DFT results

Compound; Space group; observed; Method; Remark; Result
Cs2WF6; C2/m; -; PBE; -; formation energy from the elements -2.66 eV atom⁻¹
CoAsP2; Imm2; -; r2SCAN+rVV10; -; formation energy from the elements -0.42 eV atom⁻¹
MnAg7O2; C2/m; -; r²SCAN; -; atomic volume 15.2 Å³/atom
NiTiS2; P-3m1; -; r²SCAN; -; formation energy from the elements -1.12 eV atom⁻¹
LaCrSe3; Pnma; -; r²SCAN; -; "crystal density 6.23 g cm⁻³; decomposition energy ΔEd (compound minus competing phases) -13 meV per atom; cohesive energy Ec 4.60 eV atom⁻¹"
WC-type vanadium(III) nitride; P-6m2; VN (face centred cubic, Fm-3m): formation enthalpy = -218 kJ/mol; r²SCAN; -; formation energy from the elements -1.36 eV atom⁻¹
Rh2BeAl; Cmmm; -; r²SCAN; -; "crystal density 8.43 g cm⁻³; decomposition energy ΔEd (compound minus competing phases) 9 meV per atom; cohesive energy Ec 5.49 eV atom⁻¹; DOS at the Fermi level 0.23 per eV per atom"
Cu3CoO4; Pmma; -; r2SCAN+U; -; "largest atom-resolved magnetic moment 2.55 μ_B; magnetization 0.00 T; energy change from FM to the most stable non-FM ordering -96 meV per magnetic atom"
cesium strontium trifluoride (CsSrF3); Pm-3m; -; r²SCAN; -; magnetic moment per atom 0.00 μ_B/atom
NdH2F; Fm-3m; -; r²SCAN; 4f moments left out; magnetic moment per atom 0.00 μ_B/atom
Sr3Fe2O5Cl2; I4/mmm; ordered moment = 4.4 μB (for Fe, at a low temperature, by neutron diffraction, on a powder); r2SCAN+rVV10; -; "largest atom-resolved magnetic moment 3.59 μ_B; magnetization 0.00 T; energy change from FM to the most stable non-FM ordering -380.5 meV per magnetic atom"
Na2CoO3; Cmcm; -; r²SCAN; -; "crystal density 2.70 g cm⁻³; decomposition energy ΔEd (compound minus competing phases) 72 meV per atom; cohesive energy Ec 3.97 eV atom⁻¹"